r2SCAN meta-GGA predicts that hexagonal intermetallic Ti<sub>2</sub>Ga (space group P6<sub>3</sub>/mmc, #194) (remark: without LO-TO splitting) has a top zone-centre optical mode of 305 cm⁻¹.

MS2 gives orthorhombic GeO (space group Pmn2<sub>1</sub>, #31) a calculated lowest direct bandgap of 2.073 eV.

SevenNet-0 (machine-learned potential) predicts that CaZrIn3Sn3 (space group P4mm) (remark: without LO-TO splitting) has a top zone-centre optical mode of 150 cm⁻¹.

PBE+U gives rhombohedral Mn<sub>3</sub>Co<sub>3</sub>B<sub>4</sub>O<sub>12</sub> (space group R3, #146) a largest atomic spin magnetic moment of 4.610 μB.

rigid-ion Morse (force field) gives hexagonal ZnTiO<sub>3</sub> (+2.4% isotropic strain within the (11-20) plane) a volume per atom of 10.7 A^3/atom.

GGA-PBEsol gives monoclinic CoNi<sub>3</sub>Ge<sub>2</sub>Si<sub>2</sub> (space group Pm, #6) (+0.75% isotropic strain within the (001) plane) a unit cell dimension a of 5.324 Å, a b of 3.288 Å, a unit cell dimension c of 5.685 Å, a density of 7.282 g/cc, a mean nearest-neighbor separation of 2.294 Å and a shortest Ni nearest-neighbour distance of 2.286 Å.

r2SCAN meta-GGA predicts that monoclinic Y<sub>3</sub>InAlN<sub>5</sub> (yttrium indium aluminum nitride) (space group Cm, #8) has a mean bond length between the Y site and its 6 nearest neighbours of 2.410 Å.

PET-OMAD-S (machine-learned potential) predicts that orthorhombic HfZrSi<sub>2</sub>O<sub>8</sub> (space group C222, #21) (-0.5% [100] uniaxial strain) (remark: without LO-TO splitting) has a top zone-centre optical mode of 889 cm⁻¹. In the lab, unstrained HfZrSi2O8 (alloy, I41/amd) shows a highest zone-centre phonon of 1014 cm⁻¹ (Raman spectroscopy).

LAK gives monoclinic Pt<sub>2</sub>Ni<sub>2</sub>SiGe<sub>3</sub> (space group Pm, #6) a density of states within about 0.2 eV of the Fermi energy of 0.345 states/eV per atom.

GGA-PBEsol predicts that tetragonal Hg<sub>2</sub>Mn<sub>3</sub>O<sub>5</sub> (mercury manganese oxide) (space group I4/mmm, #139) has a net magnetization of 1.08 μB/atom.

GLLB-SC gives a 2D form of WMoSe<sub>4</sub> (tungsten molybdenum selenide) (ε = +2.25% along the shortest lattice translation, zero transverse strain) an electron effective mass m* of 0.40 mₑ.

r2SCAN meta-GGA gives MgSr2TeO6 (space group Fm-3m) (on the lattice of MgBa2TeO6) (remark: doubtful) a hole conductivity effective mass (directional harmonic mean) of 1.224 mₑ.

r2SCAN meta-GGA gives monoclinic CdZnTe<sub>2</sub> (cadmium zinc telluride) (space group Cm, #8) (-3% isotropic strain within the (001) plane) a hole conductivity effective mass (directional harmonic mean) of 0.279 mₑ and a mean in-plane normal stress in the tension-positive convention of -2.140 GPa.

GGA-PBEsol predicts that trigonal HgZnSTe (space group P3m1, #156) (under 1.5 GPa pressure) has a volume per atom of 25.7 A^3/atom.

GGA-PBE predicts that orthorhombic Cd<sub>2</sub>MgZnS<sub>2</sub>Se<sub>2</sub> (space group Fmm2, #42) (-0.8% [010] uniaxial strain) has a longest Se–neighbour distance in the first coordination sphere of 2.656 Å and a mean lateral strain ε<sub>lat</sub> of 0.273 %.

r2SCAN meta-GGA predicts that B1 InAs has a volume per atom of 23.0 A^3/atom. Measurements on InAs (F-43m) find a volume of 27.79 Å³/atom (diffraction).

GGA-PBE predicts that tetragonal Pb<sub>2</sub>CuWO<sub>6</sub> (lead copper tungsten oxide) (space group I4/m, #87) has a calculated band gap E<sub>g</sub> of 0.00 eV.

PBE+D3(BJ) predicts that orthorhombic GaBO<sub>2</sub>Se (space group Ima2, #46) (remark: doubtful: it includes the strain energy of another functional's geometry) has a formation energy per atom of -1.42 eV/atom.

GGA-PBEsol gives tetragonal LuSi<sub>2</sub>NbO<sub>8</sub> (space group I-4m2, #119) a θ<sub>D</sub> from elastic constants of 633.9 K.

vdW-DF-cx predicts that rhombohedral Ca<sub>2</sub>P (calcium phosphide) (space group R-3m, #166) has a density of states within about 0.2 eV of the Fermi energy of 0.599 states/eV per atom and a mean Fermi speed of 3.164 10⁵ m/s.

GGA-PBE predicts that tetragonal WO<sub>3</sub> (tungsten oxide) (space group P4/nmm, #129) (-3% biaxial strain parallel to (001), zero out-of-plane strain) has a calculated lowest direct bandgap of 0.537 eV. When unstrained WO3 (P21/c) is measured, the smallest direct gap is 3.5 eV (direct optical gap, photoelectrochemical).

WC gives orthorhombic W<sub>2</sub>MoCrC<sub>4</sub> (tungsten molybdenum chromium carbide) (space group Pmm2, #25) (Pmm2-ordered, unlike-pair fraction 22%) a calculated band gap E<sub>g</sub> of 0.00 eV.

GGA-PBEsol predicts that half-Heusler MnCuSb (remark: not the ground state) has a density of 7.484 g/cc, a mean nearest-neighbor separation of 2.587 Å, a unit cell dimension a of 5.974 Å and a mean bond length between the Cu site and its 8 nearest neighbours of 2.587 Å. In the lab, it shows a = 6.066 Å (cubic fluorite-like).

GGA-PBEsol predicts that trigonal Sn<sub>3</sub>Si<sub>5</sub>C<sub>4</sub> (space group P3m1, #156) has a density of states within about 0.4 eV of the Fermi energy of 0.209 states/eV per atom.

GGA-PBEsol gives monoclinic intermetallic CuIn<sub>4</sub>AuSn<sub>4</sub> (space group C2, #5) (+1.5% biaxial strain parallel to (001), zero out-of-plane strain) a mean nearest-neighbor separation of 2.772 Å, a shortest Au nearest-neighbour distance of 2.829 Å and a longest Au–neighbour distance in the first coordination sphere of 2.923 Å.

PBE+U gives hexagonal GeTiO<sub>4</sub> (space group P6<sub>3</sub>, #173) a calculated band gap E<sub>g</sub> of 4.43 eV.

GGA-PBEsol predicts that hcp Cu (space group P63/mmc) has a volume per atom of 11.4 A^3/atom. In the lab, Cu (Fm-3m) shows a volume of 11.60 Å³/atom (diffraction).

GGA-PBEsol gives zinc-blende InSb (space group F-43m) an empirically estimated Vickers hardness of 3.122 GPa, a polycrystalline longitudinal sound velocity of 3.518 km s⁻¹, a S-wave velocity of the polycrystalline material of 1.911 km s⁻¹ and a θ<sub>D</sub> from elastic constants of 194.6 K. Measurements on it find a Knoop hardness of 2.2 GPa (sphalerite, 25 g load), a longitudinal speed of sound of 3.7 km/s, a transverse speed of sound of 1.91 km/s (293 K) and a Debye temperature of 202 K.

DFT-LDA predicts that tetragonal GaAl<sub>3</sub>Sb<sub>4</sub> (gallium aluminum antimonide) (space group P-4m2, #115) (under 2 GPa pressure) has a calculated band gap E<sub>g</sub> of 0.87 eV.

r2SCAN meta-GGA predicts that zinc-blende BeS (under uniaxial strain of -3% in the [001] direction, other dimensions fixed) has a static ε<sub>r</sub> of 6.9.

GGA-PBE gives CsCl-type AlPd (+0.8% [110] uniaxial strain) a density of states within about 0.2 eV of the Fermi energy of 0.327 states/eV per atom, a strain energy per atom of 0.336 meV/atom and a σ<sub>uniaxial</sub> (tensile > 0) of 1.067 GPa.

MACE-MPA-0 (machine-learned potential) gives orthorhombic SnC<sub>7</sub> (tin carbide) (space group Pmm2, #25) a formation energy per atom of 1.01 eV/atom.